DFT results

Within DFT (r2SCAN), ScPtPdIn in No. 216 is found to have a lattice parameter a of 6.535 Å, a mass per unit volume of 10.98 g cm⁻³, an average nearest-neighbor distance ⟨dNN⟩ of 2.830 Å, a minimum first-shell distance around Pd of 2.830 Å and a maximum first-shell bond length around palladium of 2.830 Å.

Ca2MgPAs in Cmc21 (+2.4% biaxial strain in the (010) plane) was studied in DFT (r2SCAN), where its lattice parameter a equals 4.320 Å, its cell parameter along the b axis equals 15.69 Å, its cell parameter along the c axis equals 7.461 Å, its mass per unit volume equals 2.763 g cm⁻³, its average nearest-neighbor distance ⟨dNN⟩ equals 2.724 Å and its minimum first-shell distance around Mg equals 2.551 Å.

Al3PAs2 in P3m1 was studied in DFT (r2SCAN), where its lattice parameter a equals 3.965 Å, its cell parameter along the c axis equals 9.714 Å, its mass per unit volume equals 3.287 g cm⁻³, its average nearest-neighbor distance ⟨dNN⟩ equals 2.412 Å, its minimum first-shell distance around As equals 2.439 Å and its maximum first-shell bond length around arsenic equals 2.456 Å.

Experimentally, As4S5 (P21/m) has a = 7.98, b = 8.1, c = 7.14 Å (X-ray diffraction, on the paper's own axes). Experimentally, As4S5 (uzonite, P21/m) at ambient pressure has a density of 3.41 g/cm³ (from X-ray cell). Within r2SCAN+D3(BJ), As4S5 in P21/m (at 2 GPa) is found to have a lattice parameter a of 6.931 Å, a cell parameter along the b axis of 7.777 Å, a cell parameter along the c axis of 7.787 Å, a mass per unit volume of 3.709 g cm⁻³, an average nearest-neighbor distance ⟨dNN⟩ of 2.248 Å and a minimum first-shell distance around As of 2.240 Å.

Experimentally, Al2O3 (C2/m) has a = 11.795, b = 2.91, c = 5.621 Å (powder, diffraction structure refinement, on the paper's own axes). Experimentally, unstrained Al2O3 (θ, monoclinic, C2/m) has a density of 3.56 g/cm³. Within DFT (r2SCAN), θ-alumina in No. 12 (+2% equibiaxial strain in (001)) is found to have a lattice parameter a of 12.04 Å, a cell parameter along the b axis of 2.968 Å, a cell parameter along the c axis of 5.576 Å, a mass per unit volume of 3.507 g cm⁻³, an average nearest-neighbor distance ⟨dNN⟩ of 1.795 Å and a minimum first-shell distance around Al of 1.755 Å.

Within DFT (r2SCAN), HfTi2Pt4Sb4 in No. 121 is found to have a lattice parameter a of 6.268 Å, a cell parameter along the c axis of 12.27 Å, a mass per unit volume of 10.62 g cm⁻³ and an average nearest-neighbor distance ⟨dNN⟩ of 2.663 Å.

Experiment gives GeP (tetragonal high-pressure phase (distorted NaCl), quenched, I4mm) a density of 4.9 g/cm³ (X-ray density). Within r2SCAN+rVV10, germanium phosphide in No. 160 is found to have a lattice parameter a of 3.618 Å, a cell parameter along the c axis of 23.19 Å, a mass per unit volume of 3.927 g cm⁻³ and an average nearest-neighbor distance ⟨dNN⟩ of 2.338 Å.

As measured, TiO2 (C2/m) has a = 12.197, b = 3.754, c = 6.535 Å (on the paper's own axes). As measured, unstrained TiO2 (TiO2(B), monoclinic, C2/m) has a density of 3.73 g/cm³. titanium dioxide(B) in No. 12 (ε_[010] = -0.5%, uniaxial) was studied in DFT (r2SCAN), where its lattice parameter a equals 12.21 Å, its cell parameter along the b axis equals 3.715 Å, its cell parameter along the c axis equals 6.569 Å, its mass per unit volume equals 3.724 g cm⁻³, its average nearest-neighbor distance ⟨dNN⟩ equals 1.849 Å and its minimum first-shell distance around O equals 1.764 Å.

Ti2RhN in No. 166 was studied in DFT (r2SCAN), where its lattice parameter a equals 2.939 Å, its cell parameter along the c axis equals 19.73 Å, its mass per unit volume equals 7.177 g cm⁻³ and its average nearest-neighbor distance ⟨dNN⟩ equals 2.231 Å.

ZnInSn in No. 129 was studied in DFT (PBEsol) (remark: doubtful: the k-mesh, or the interpolation on it, may be too coarse), where its lattice parameter a equals 4.424 Å and its cell parameter along the c axis equals 7.211 Å.

Within DFT (r2SCAN), RbKAu2SeS in No. 38 (-1% equibiaxial strain in (001)) is found to have a lattice parameter a of 6.653 Å, a cell parameter along the b axis of 6.546 Å, a cell parameter along the c axis of 8.256 Å, a mass per unit volume of 5.815 g cm⁻³, an average nearest-neighbor distance ⟨dNN⟩ of 2.675 Å and a minimum first-shell distance around S of 2.318 Å.

Zn5S2Se3 in No. 44 (ε_[010] = -2.4%, uniaxial) was studied in DFT (r2SCAN), where its lattice parameter a equals 3.926 Å, its cell parameter along the b axis equals 19.17 Å, its cell parameter along the c axis equals 5.631 Å, its mass per unit volume equals 4.921 g cm⁻³, its average nearest-neighbor distance ⟨dNN⟩ equals 2.363 Å and its minimum first-shell distance around S equals 2.321 Å.

RbNaAl2Si2 in No. 99 was studied in DFT (r2SCAN), where its lattice parameter a equals 4.165 Å, its cell parameter along the c axis equals 8.672 Å, its mass per unit volume equals 2.412 g cm⁻³ and its average nearest-neighbor distance ⟨dNN⟩ equals 2.796 Å.

Within DFT (r2SCAN), Hg4STe3 in No. 156 is found to have a lattice parameter a of 4.536 Å, a cell parameter along the c axis of 14.86 Å, a mass per unit volume of 7.635 g cm⁻³ and an average nearest-neighbor distance ⟨dNN⟩ of 2.741 Å.

Within DFT (r2SCAN), BeZn2Se3 in No. 156 (external pressure of 1 GPa) is found to have a lattice parameter a of 3.872 Å, a cell parameter along the c axis of 9.524 Å, a mass per unit volume of 5.059 g cm⁻³, an average nearest-neighbor distance ⟨dNN⟩ of 2.331 Å and a mean Se-site bond distance (CN = 4) of 2.376 Å.

Within hybrid DFT (HSE06), Pb2AlTaO6 in No. 225 (external pressure of 4.5 GPa) is found to have a lattice parameter a of 7.780 Å, a mass per unit volume of 10.13 g cm⁻³, an average nearest-neighbor distance ⟨dNN⟩ of 2.086 Å, a minimum first-shell distance around Pb of 2.751 Å, a maximum first-shell bond length around lead of 2.751 Å and a volume strain εV of -2.206 %.